Simulation summary

Compound; Space group; System; Functional; Remark; Result; expt.
MgAg2SiSe4; I-4; -; WC; -; reciprocal of the direction-averaged inverse hole effective mass 0.992 m₀; -
hexagonal Al5Mn; P-62m, no. 189; biaxially strained by +1.5% in the (0001) plane; DFT-LDA; -; average in-plane stress (tensile positive) 3.713 GPa; -
hexagonal Pd5Sr; P6/mmm, no. 191; -; PET-OMat-S (machine-learned potential); without LO-TO splitting; ω_max(Γ) 232 cm⁻¹; -
rhombohedral Pb2AlNaO6; R3, no. 146; -; r²SCAN; -; electron effective mass 0.28 m₀; -
tetragonal GaAg2Ti3; P4/mmm, no. 123; -; r²SCAN; -; resistivity ρ at 300 K 31.6 μΩ·cm; -
monoclinic Li4RbCsCl6; C2/m, no. 12; -; DD-RSH-CAM; -; computed bandgap 8.74 eV; -
Rb4Au4Se2TeS; Imm2; -; HSE; -; computed bandgap 2.63 eV; -
tetragonal Al4NP2As; P-4m2, no. 115; -; BEEF-vdW; -; electron effective mass 0.20 m₀; -
hexagonal AlNiSc; P63/mmc, no. 194; -; r²SCAN; -; "mass density 4.560 g/cc; average nearest-neighbour interatomic distance 2.606 Å; length of lattice vector a 4.268 Å; lattice parameter c 6.029 Å; average of the 10 shortest interatomic distances from the Al site 2.774 Å"; -
CuF3; R-3c; +2.4% biaxial strain in the (10-10) plane, other dimensions held; r²SCAN; without LO-TO splitting; ω_max(Γ) 573 cm⁻¹; -
tetragonal silver aluminum selenide; P-4m2, no. 115; biaxially strained by +1.5% in the (001) plane; r²SCAN; -; strain perpendicular to the (001) plane -1.810 %; -
zinc-blende aluminum nitride; -; -; GGA-PBEsol; -; computed direct band gap 4.059 eV; AlN (F-43m): smallest direct gap = 5.93 eV (film, spectroscopic ellipsometry)